DFT results

Within PBE0, Al2Mg3N4 (space group C2/c, No. 15) (+1.5% [001] uniaxial strain) is found to have a calculated band-gap energy of 4.5 eV.

Within PBEsol, Nb4VN5 (space group I4/mmm) is found to have a calculated band-gap energy of 0.0 eV.

indium monotelluride (space group P63/mmc, No. 194) (fixed InSe cell) was studied in HSEsol, where its calculated band-gap energy equals 0.5 eV. In experiments on unstrained InTe (I4/mcm), the band gap is 0.22 eV (polycrystal, optical absorption).

Within GW (G0W0 from PBE), Mg2TiGeO6 (space group R3) is found to have a calculated band-gap energy of 5.3 eV.